HSE06@PBE run on GeSi₂N₄ (I-42d) finished: calculated band gap = 4.8 eV
LAK run on ordered W₀.₂₅Mo₀.₇₅S₁.₂₅Se₀.₇₅ (Pm) finished: calculated band gap = 1.0 eV
SCAN run on scheelite-type NaO₄I (001) surface (I4₁/a), t_film = 5.9 Å finished: calculated band gap = 2.9 eV
GGA-PBE run on ordered CdS₀.₂Se₀.₄Te₀.₄ (11-20) surface (R3m), t_film = 4.5 Å finished: calculated band gap = 1.9 eV
HSE06@PBE run on Li2O (Fm-3m), (111) surface, 5.3 Å film finished: calculated band gap = 4.2 eV; vs lab value: bulk Li2O (Fm-3m): band gap = 8.0 eV (single crystal)
GGA-PBE run on InN, (110) film, about 8 Å thick, with Ga for the outermost In finished: calculated band gap = 0.0 eV
PBEsol+D3(BJ) run on ordered Cd₀.₇₅Zn₀.₂₅Se (010) surface (Cm), t_film = 8.4 Å finished: calculated band gap = 1.9 eV
GGA-PBEsol run on aluminium oxide, slab cut parallel to the (0001) plane, approx. thickness 11 Å, In instead of the outermost Al finished: calculated band gap = 2.1 eV
HSE06@PBE run on monoclinic hafnium dioxide (010) surface, t_film = 10.4 Å finished: calculated band gap = 3.3 eV; vs lab value: bulk HfO2 (monoclinic, P21/c): band gap = 5.7 eV
PBE+D3(BJ) run on BiCu (10-10) surface (P6₃/mmc), t_film = 7.5 Å finished: calculated band gap = 0.0 eV; vs lab value: bulk BiCu (NiAs type, P63/mmc): band gap = 0 eV (a metal, no gap)
HSE06@PBE run on indium(II) sulfide (R3m) finished: calculated band gap = 1.3 eV; vs lab value: InS (orthorhombic, Pnnm): band gap = 2.11 eV (single crystal, 10 K, optical absorption)
r2SCAN+rVV10 run on ordered InTe₀.₅S₀.₅ (100) surface (Pmn2₁), t_film = 6.3 Å finished: calculated band gap = 0.4 eV
r²SCAN run on PtMnSe₄, ultrathin sheet finished: calculated band gap = 0.5 eV
HSE03 run on cubic strontium titanium oxide finished: calculated band gap = 3.1 eV; vs lab value: band gap = 3.2 eV (bulk)
r²SCAN run on BaNCSCl (010) surface (P2₁/m), t_film = 4.6 Å finished: calculated band gap = 4.7 eV
HSE run on antimony(III) selenide (Pnma) (remark: doubtful: the step to a band edge, which was taken from another method's bands, may not hold here) finished: calculated band gap = 1.2 eV; vs lab value: band gap = 1.2 eV (300 K)